tin indium nitride Sn2InN in R3m, #160 by r2SCAN meta-GGA (remark: without LO-TO splitting) → highest phonon wavenumber at q = 0 (without LO–TO splitting) 406 cm-1
magnesium scandium iridium silicide MgScIrSi in F-43m, #216 by DFT (PBEsol) → directionally averaged hole effective mass (harmonic mean) 0.473 m_e, polycrystalline shear modulus in the Voigt-Reuss-Hill approximation 47.21 GPa, E_VRH 128.0 GPa, elastic constant C11 172.0 GPa, elastic constant C12 134.7 GPa
indium gallium aluminum phosphide InGaAlP3 in Cmc2_1, #36 by r2SCAN meta-GGA → conduction-band effective mass 0.23 m_e
vanadium monosulfide in Cm, #8, at the lattice parameters of NbS by r2SCAN meta-GGA → mean distance to the closest neighbouring atom 2.378 angstrom, mean distance d_avg of the 5 nearest atoms from the V site 2.460 angstrom
Al3Zn5P4 in Cm by PET-MAD-S 1.6 (machine-learned potential) (remark: doubtful: it relaxed to a cell whose proportions differ from the given one's by over 8%) → polycrystalline shear modulus in the Voigt-Reuss-Hill approximation 23.99 GPa, E_VRH 64.65 GPa, maximum zone-centre phonon frequency ω_max of the modelled cell 434.9 cm-1, mixing enthalpy with respect to P-3m1 Al2P and P-3m1 Zn2P -1.922 meV/atom, ν (Hill average) 0.348, longitudinal sound velocity v_l (polycrystalline) 4.795 km/s
ordered SrLuCuSe0.5S2.5 in Cm, #8 by PET-OMAD-S (machine-learned potential) → formation enthalpy -1.63 eV per atom
Sr-Ag-Al compound SrAg3Al2 in P6/mmm, #191 by SCAN+rVV10 (remark: doubtful) → density of states N(E) averaged over approximately E_F ± 0.4 eV 0.432 states/eV per atom
Sc3As2Bi in P-3m1, #164 by MACE-MPA-0 (machine-learned potential) → elastic constant C44 53.70 GPa, ν (Hill average) 0.266, longitudinal sound velocity v_l (polycrystalline) 4.672 km/s, polycrystalline transverse sound velocity 2.637 km/s, Debye temperature derived from elastic moduli 308.8 K
Cr-Mn-Ni compound CrMn2Ni in P4/mmm, #123, uniaxially strained by +1.5% along [100] by PET-OMat-S (machine-learned potential) → lowest Γ-point phonon frequency excluding acoustic modes (imaginary reported as negative) 162.3 cm-1
AlZnMgCuS4 in I-4, #82 by optB88-vdW → conduction-band effective mass 0.21 m_e
platinum nickel palladium silicide Pt4NiPd3Si4 in I-42m, #121 by HSE12 → theoretical energy band gap 0.00 eV
SrPbMg2O2S2 in P3m1 by mBEEF (remark: doubtful) → directionally averaged hole effective mass (harmonic mean) 4.441 m_e
rubidium tin antimonide RbSnSb in R3m, #160, at the lattice parameters of RbSnAs by HSE06 hybrid DFT → theoretical minimum direct band gap 1.627 eV
ordered Mg0.4Cd0.2Zn0.4S in I-4m2, #119, biaxial ε_∥ = -1.5%, (001) plane by DFT-LDA → elastic strain energy 1.974 meV/atom, average in-plane stress (σ_xx + σ_yy)/2 (tensile > 0) -1.011 GPa
Cu2Zn3 in R-3m, on the lattice of Pd2Zn3 by HSE06 hybrid DFT → theoretical energy band gap 0.00 eV
CaBaOS in P6_3mc, #186 by BEEF-vdW → lowest Γ-point phonon frequency excluding acoustic modes (imaginary reported as negative) 48.91 cm-1
B20 cobalt monosilicide in P2_13, #198, uniaxially strained by +1.5% along [111] by HSE06 hybrid DFT → V/N 10.4 Å³ per atom
ordered In0.25Ga0.75Sb in R3m, #160 by DFT (PBEsol) (remark: without LO-TO splitting) → highest phonon wavenumber at q = 0 (without LO–TO splitting) 212 cm-1
La-Ag-Al compound LaAgAl6 in P4/mmm, #123 by PBEsol+D3(BJ) → theoretical energy band gap 0.00 eV
pyrite-type zinc peroxide, biaxial ε_∥ = +1%, (001) plane by HSE06 hybrid DFT → theoretical energy band gap 4.43 eV; vs expt.: ZnO2 (Pa-3): band gap = 4.5 eV (nanostructure, optical measurement)
Ni2Cu2Al in I4/mmm by PET-OMat-S (machine-learned potential) → formation enthalpy -0.26 eV per atom
CaIn2PbBr6 in R3 by SevenNet-0 (machine-learned potential) → elastic constant C44 6.86 GPa, ν (Hill average) 0.392, longitudinal sound velocity v_l (polycrystalline) 2.623 km/s, polycrystalline transverse sound velocity 1.108 km/s, Debye temperature derived from elastic moduli 111.3 K
Zn3S2Se in R3m, #160, +4.5% biaxial (0001) strain at constant perpendicular cell length by optPBE-vdW → elastic strain energy 35.80 meV/atom, average in-plane stress (σ_xx + σ_yy)/2 (tensile > 0) 5.491 GPa
tantalum phosphide in I4_1md, #109, +1.6% biaxial (001) strain at constant perpendicular cell length by vdW-DF2 (remark: without LO-TO splitting) → highest phonon wavenumber at q = 0 (without LO–TO splitting) 368 cm-1; vs expt.: unstrained TaP (I41md): highest zone-centre phonon = 411 cm⁻¹ (single crystal, Raman at room temperature)
Ti-Ni compound Ti2Ni in I4/mmm, #139, biaxial ε_∥ = +1.2%, (001) plane by DFT-LDA → V/N 13.8 Å³ per atom; vs expt.: unstrained Ti2Ni (Fd-3m): volume = 14.94 Å³/atom (diffraction)
Zr2HfCN2 in Imm2, #44 by DFT (PBEsol) (remark: without LO-TO splitting) → highest phonon wavenumber at q = 0 (without LO–TO splitting) 596 cm-1
ordered PbSnTe0.5SSe0.5 in Cm, #8 by PET-OMAD-S (machine-learned potential) → polycrystalline transverse sound velocity 1.807 km/s, Debye temperature derived from elastic moduli 199.6 K
Ag-Ga-Sn compound AgGaSn2 in P4/mmm, #123 by WC (remark: doubtful) → average Fermi velocity 9.086 10⁵ m/s
ZnSc2ZrN4 in I-4 by DFT (PBEsol) → directionally averaged hole effective mass (harmonic mean) 1.946 m_e, polycrystalline shear modulus in the Voigt-Reuss-Hill approximation 44.03 GPa, E_VRH 120.1 GPa, elastic constant C11 181.7 GPa, elastic constant C12 133.5 GPa
Ag2CdSnBr6 in R3, on the lattice of Na2CdSnBr6 by r2SCAN meta-GGA (remark: without LO-TO splitting) → highest phonon wavenumber at q = 0 (without LO–TO splitting) 144 cm-1
MnTiBaAs2O in Pmmm, #47 by DFT (PBEsol) → lowest Γ-point phonon frequency excluding acoustic modes (imaginary reported as negative) -36.73 cm-1
SbNS2F6 in C2/m, #12 by PET-OMat-S+D3(BJ) (machine-learned potential) → V/N 16.8 Å³ per atom